inverse Heusler Fe2NiAl: calculated and measured properties

### Lattice constant a
| source | value | notes |
|---|---|---|
| GGA-PBEsol | 5.658 Å | calculated |
| lab | 5.778 Å | inverse Heusler, Hg2CuTi type, XRD refinement |

### Net moment
| source | value | notes |
|---|---|---|
| r2SCAN meta-GGA | 1.268 μB/atom | calculated |
| DFT-LDA | 1.127 μB/atom | calculated |
| TPSS | 1.197 μB/atom | calculated |
| GGA-PBEsol | 1.16 μB/atom | calculated |
| GGA-PBE | 1.202 μB/atom | calculated |
| lab | 1.115 μB | saturation moment per atom, inverse Heusler, Hg2CuTi type, SQUID magnetometry |